Simulation summary

r2SCAN predicts that B2 YZn (Pm-3m, No. 221) (-1% (111) biaxial strain) (remark: without LO-TO splitting) has a highest-frequency Γ mode without LO–TO splitting of 155 cm⁻¹. EAM (force field) predicts that tetragonal FePtPd₆ (P4/mmm, No. 123) (remark: without LO-TO splitting) has a highest-frequency Γ mode without LO–TO splitting of 222 cm⁻¹. GFN1-xTB (tight binding) gives hexagonal MoSSe (P-6m2, No. 187) (+1% uniaxial deformation along [0001], cell otherwise fixed) (remark: doubtful: it relaxed to a cell whose proportions differ from the given one's by over 8%; without LO-TO splitting) a highest-frequency Γ mode without LO–TO splitting of 390 cm⁻¹. When MoSSe (Janus 2H-type monolayer, P3m1) is measured, the highest zone-centre phonon is 441 cm⁻¹ (monolayer, 298 K, Raman). r2SCAN gives orthorhombic ThAl (Cmcm, No. 63) (+2.4% axial strain in the [100] direction) (remark: without LO-TO splitting) a highest-frequency Γ mode without LO–TO splitting of 342 cm⁻¹. r2SCAN gives glaserite-type K₁.₅Na₀.₅SeO₄ (P-3m1, No. 164) (+3% uniaxial deformation along [1-100], cell otherwise fixed) (remark: without LO-TO splitting) a highest-frequency Γ mode without LO–TO splitting of 926 cm⁻¹. PBEsol predicts that monoclinic ordered Mg₀.₂₅Cd₀.₂₅Zn₀.₅S (Pm, No. 6) (remark: without LO-TO splitting) has a highest-frequency Γ mode without LO–TO splitting of 366 cm⁻¹. PBE+D3(BJ) predicts that rhombohedral ordered GaTe₀.₅Se₀.₅ (R3m, No. 160) (-1.5% (0001) biaxial strain) (remark: without LO-TO splitting) has a highest-frequency Γ mode without LO–TO splitting of 294 cm⁻¹. PBEsol predicts that rhombohedral CaLa₂SnO₆ (R-3, No. 148) (under 3 GPa) (remark: without LO-TO splitting) has a highest-frequency Γ mode without LO–TO splitting of 652 cm⁻¹. PBEsol gives tetragonal NiRu (P4/mmm, No. 123) (remark: without LO-TO splitting) a highest-frequency Γ mode without LO–TO splitting of 243 cm⁻¹. PBE+D3(BJ) gives hexagonal MoSeTe (P-6m2, No. 187) (+1.5% axial strain in the [1-100] direction) (remark: without LO-TO splitting) a highest-frequency Γ mode without LO–TO splitting of 335 cm⁻¹. SevenNet-l3i5 (machine-learned potential) predicts that trigonal Sr₃Nb₂HfO₉ (P-3m1, No. 164) (remark: without LO-TO splitting) has a highest-frequency Γ mode without LO–TO splitting of 771 cm⁻¹. PBEsol predicts that rhombohedral ordered Ga₀.₅Al₀.₅N (R-3m, No. 166) (+2% (0001) biaxial strain) (remark: without LO-TO splitting) has a highest-frequency Γ mode without LO–TO splitting of 655 cm⁻¹.